DFT (LDA) predicts that ordered BaSe0.5Te0.5 (space group R3m) has an energy relative to the R-3m structure of 80.48 meV/atom.
DFT-PBEsol predicts that In3GaN3As (space group P3m1) (remark: without LO-TO splitting) has a highest zone-center phonon of 581 cm-1.
rVV10 predicts that Mo2VS5Se (space group P3m1) (constrained to the WMo2S5Se lattice) has a density of states within about 0.2 eV of the Fermi level of 0.204 states/eV per atom, a spin polarisation near the Fermi level of -59.63 % and a largest spin moment on one atom of 0.789 μB.
DFT-HSE06 gives K2TeS2 (space group Cmc21) (on the lattice of Rb2TeS2) a lowest optical phonon at the zone centre (negative if imaginary) of 27.18 cm⁻¹.
rVV10 gives Be3MgC8 (space group Immm) (remark: doubtful: the cell and its end members may not have kept one structure) an energy of mixing from MgC2 and BeC2 in the P42/mnm structure of 64.99 meV/atom.
DFT-r2SCAN predicts that ordered In0.25Ga0.75P0.75Sb0.25 (space group P3m1) (biaxial ε_∥ = +0.8%, (11-20) plane) has a volume of 23.9 Å³/atom.
B1WC predicts that BeZn2Te3 (space group Cmc21) has a calculated smallest direct gap of 2.709 eV.
r²SCAN+rVV10 gives Sn6SiS8 (space group F-43m) (remark: doubtful) a hole mass (harmonic mean over directions) of 1.652 m_e.
Experiment gives ZrS2 (P-3m1) a highest zone-centre phonon of 335 cm⁻¹ (Raman at room temperature). r²SCAN+D3(BJ) gives ZrS2 (space group R-3m) (remark: without LO-TO splitting) a highest zone-center phonon of 353 cm-1.
DFT-PBEsol gives Cu2LuLaO2Se2 (space group P4mm) (biaxial ε_∥ = -2%, (100) plane) an energy relative to the unstrained cell of 7.221 meV/atom and a mean in-plane stress, positive in tension of -3.631 GPa.
DFT-PBEsol gives Bi4O7 (space group P-1) (+3% biaxial strain in the (100) plane) (remark: doubtful) a mean electronic relative permittivity of 6.965 and a long-wavelength refractive index (mean over directions) of 2.639.
rev-vdW-DF2 gives Sr4GeTeI2 (space group P2/m) (+1.5% uniaxial strain along [100]) a volume of 38.7 Å³/atom.